Calculated properties

We ran PET-OMAD-S (machine-learned potential) on tetragonal InB$_{2}$P$_{3}$ (I$\bar{4}$m2, tetragonal) and found that its polycrystalline shear modulus in the Voigt-Reuss-Hill approximation is 61.94 GPa, its aggregate Young's modulus Y (VRH) is 157.8 GPa, its elastic tensor component C$_{11}$ is 191.0 GPa, its elastic tensor component C$_{12}$ is 57.40 GPa, its elastic tensor component C$_{13}$ is 86.17 GPa and its elastic tensor component C$_{33}$ is 213.1 GPa.
When hexagonal VTaC$_{2}$ (P$\bar{6}$m2, hexagonal) is calculated with r2SCAN, the product of resistivity and electron mean free path in the ab plane is 11.19 10⁻¹⁶ Ω m² and the ρλ along the c-axis is 5.749 10⁻¹⁶ Ω m².
We ran PBEsol on Li3Sb (Fm-3m) and found that its electron effective mass is 0.36 m_e.
When ZnSiN2 (P3m1) (at 3 GPa) is calculated with PBEsol, the cell length a is 3.027 Å, the unit-cell parameter c is 5.186 Å, the density ρ is 4.902 g/cc, the average nearest-neighbor distance is 1.774 Å, the distance from nitrogen to the closest atom in its first coordination shell is 1.650 Å and the maximum first-shell bond length around nitrogen is 2.063 Å.
We ran PET-OMat-S (machine-learned potential) on tetragonal ordered Hf$_{0.5}$Zr$_{0.25}$Ti$_{0.25}$N (I4/mmm, tetragonal) and found that its elastic tensor component C$_{44}$ is 107.9 GPa, its Poisson's ratio (Voigt–Reuss–Hill average) is 0.271, its polycrystalline longitudinal elastic wave velocity v$_{l}$ is 6.553 km/s, its transverse sound velocity v$_{t}$ of the polycrystalline aggregate is 3.674 km/s and its Debye temperature derived from elastic moduli is 541.8 K.
When antifluorite Li$_{2}$S (+2.4% biaxial strain in the (111) plane) is calculated with HSE06@PBE, the theoretical VBM–CBM gap is 4.3 eV.
When orthorhombic WVC$_{2}$ (Pmm2, orthorhombic) is calculated with PET-MAD-S 1.6 (machine-learned potential), the lowest zone-center optical phonon frequency (negative if imaginary) is 228.0 cm^-1.
When rhombohedral Ca$_{2}$PI (R$\bar{3}$m, rhombohedral) is calculated with WC, the theoretical VBM–CBM gap is 1.5 eV.
When Mo (Im-3m) (+1.6% biaxial strain in the (001) plane) is calculated with PW91, the density of states N(E) averaged over approximately E$_{F}$ ± 0.2 eV is 0.660 states/eV per atom, the average v$_{F}$ is 7.535 10⁵ m/s, the intraband plasma frequency ω$_{p}$ (isotropic average) is 8.354 eV, the unscreened plasma energy in the basal plane is 8.311 eV, the Drude plasma energy ħω_p along the c axis is 8.440 eV and the orientation-averaged ρλ product is 6.178 10⁻¹⁶ Ω m². As measured, Mo (Im-3m) has a product of resistivity and mean free path of 6.2 10⁻¹⁶ Ω m² (film, 295 K, by Fuchs' model, Fuchs-Sondheimer fit of resistivity against thickness). As measured, unstrained Mo (Im-3m) has a plasma energy of 5.78 eV (from infrared Drude fit, optical), a plasma energy of 7.2 eV (295 K, Drude fit) and a plasma energy of 7.5 eV.
We ran r2SCAN on hexagonal VB$_{2}$ (at 10 GPa) and found that its density of states N(E) averaged over approximately E$_{F}$ ± 0.2 eV is 0.361 states/eV per atom and its average v$_{F}$ is 5.347 10⁵ m/s.
We ran PET-OMAD-S (machine-learned potential) on tetragonal Sc$_{2}$Fe (I4/mcm, tetragonal) (remark: without LO-TO splitting) and found that its highest-frequency Γ mode without LO–TO splitting is 255 cm^-1.
We ran PET-OMAD-S (machine-learned potential) on tetragonal TiWRhCu (P4mm, tetragonal) (remark: doubtful: the cell is unstable against strain in DFT) and found that its elastic tensor component C$_{11}$ is 234.7 GPa, its elastic tensor component C$_{12}$ is 235.4 GPa, its elastic tensor component C$_{13}$ is 160.7 GPa, its elastic tensor component C$_{33}$ is 309.6 GPa and its elastic tensor component C$_{44}$ is 113.2 GPa.
We ran r2SCAN on cubic TaTiMo$_{2}$ (Fm$\bar{3}$m, cubic) and found that its bulk modulus is 208 GPa.
We ran PBEsol on tetragonal Sr$_{2}$ZnN$_{2}$ (I4/mmm, tetragonal) (at 5 GPa) (remark: without LO-TO splitting) and found that its highest-frequency Γ mode without LO–TO splitting is 689 cm^-1.
When wurtzite Si$_{0.5}$Ge$_{0.5}$ (-2.4% biaxial strain in the (0001) plane) is calculated with GFN1-xTB (tight binding), the directionally averaged hole effective mass (harmonic mean) is 0.282 m_e, the energy relative to the unstrained structure is 14.57 meV/atom and the ⟨σ$_{∥}$⟩ (tension positive) is -4.357 GPa.
We ran PBEsol on half-Heusler ScNiSb and found that its cell length a is 6.030 Å, its density ρ is 6.827 g/cc and its average nearest-neighbor distance is 2.611 Å. Experiment gives it a = 6.076 Å (half-Heusler, MgAgAs type, 300 K, powder X-ray diffraction).